DFT results

TPSS gives orthorhombic S2 Si1 Ti1 (Pmm2) (+1.5% strain applied along the [100] axis) a calculated bandgap energy of 0.0 eV.
HSE06@PBE gives Ba2BiTaO6 (Pmm2) a calculated bandgap energy of 3.0 eV. When Ba2BiTaO6 (R-3) is measured, the band gap is 3.2 eV (film, 40 nm, optical absorption).